Au2AgAl [P4/mmm], on the lattice of Au2AgZn; WC; density of states within about 0.2 eV of the Fermi energy: 0.252 states/eV per atom; Fermi velocity averaged over the Fermi surface: 10.39 10⁵ m/s
ZrCuIn [P63/mmc], on the lattice of ZrAuIn; r2SCAN+rVV10; computed electronic band gap: 0.00 eV
VCr2 [Fd-3m]; HSE06; density of states within about 0.2 eV of the Fermi energy: 0.662 states/eV per atom
BaPtZn2Ge [I4mm]; HSE06; lowest zone-center optical phonon frequency (negative if imaginary): 70.48 cm⁻¹
MgCdHg2Se4 [P3m1]; HSE06; computed lowest direct band-gap energy E_dir: 0.751 eV
RuRh2Pt [P4/mmm]; MACE-MPA-0 (machine-learned potential); formation enthalpy: -0.03 eV atom⁻¹
In3Al2GaSb6 [C2/m]; HSE06; density of states within about 0.4 eV of the Fermi energy: 0.465 states/eV per atom
L21 ScCo2Sn, -1.5% biaxial strain in the (001) plane; HSE06 (remark: doubtful); cell volume per atom: 16.0 Å^3/atom [lab value: unstrained ScCo2Sn (Fm-3m): volume 14.81 Å³/atom (diffraction)]
CoPtSi2 [Pmn2_1]; SevenNet-l3i5 (machine-learned potential); bulk modulus B: 166 GPa
NaScCdF6 [P3]; PBEsol; cell volume per atom: 11.0 Å^3/atom
InCrO2 [R-3m], +1% biaxial strain in the (11-20) plane; PBEsol; density of states within about 0.2 eV of the Fermi energy: 0.366 states/eV per atom; Fermi velocity averaged over the Fermi surface: 2.546 10⁵ m/s; highest spin magnetic moment among all atomic sites: 2.458 μ_B; strain energy per atom: 2.154 meV per atom; average of the two in-plane principal stresses (tension taken as positive): 2.573 GPa
Ga7Sb5As2 [R3m], at 1 GPa; r2SCAN; cell length a: 4.227 Å; c lattice constant: 72.32 Å; ρ_calc: 5.551 g/cm^3; ⟨d_NN⟩: 2.558 Å; shortest As–X distance (X in the first shell): 2.442 Å; largest As–ligand distance in the first coordination shell: 2.545 Å